DFT results

formula	symmetry	case	functional	remark	calculated E_gap [eV]	experimental value
NaFeN	P63mc, #186	-	HSE	-	1.06	-
zinc(II) sulfate	F-43m, #216	-	LDA	-	5.10	-
Ga2AlN3	P3m1, #156	-	HSE06@PBE	-	3.84	Ga2AlN3 (alloy, P63mc): band gap 4.09 eV (film, photoluminescence peak)
WSSe	P-3m1, #164	(0001) in-plane biaxial strain of +2%, no out-of-plane cell relaxation	HSE06@PBE	-	0.68	WSSe (P3m1): optical gap 1.84 eV (film, 1 layer, photoluminescence band centre)
MnCoTi2O6	R3, #146	-	GGA-PBE	not the ground state	0.00	-
Ge2COS	Cc, #9	-	GGA-PBEsol	-	1.54	-
InAuO	Cmme, #67	(100)-plane biaxial strain: -1%	GGA-PBE	-	0.00	-
Ba2ZrPbO6	P4/mmm, #123	lattice fixed to that of Ba2TiPbO6	HSE	-	2.11	-